Computed values

InS in Pnnm
functional: LDA
remark: doubtful: it relaxed to a cell whose proportions differ from the given one's by over 8%
cell volume per atom: 22.4 Å³/atom
experiment: volume 23.29 Å³/atom (diffraction)

rhombohedral BeCd5Te6 in R3, No. 146
functional: r2SCAN
formation enthalpy: -0.53 eV atom⁻¹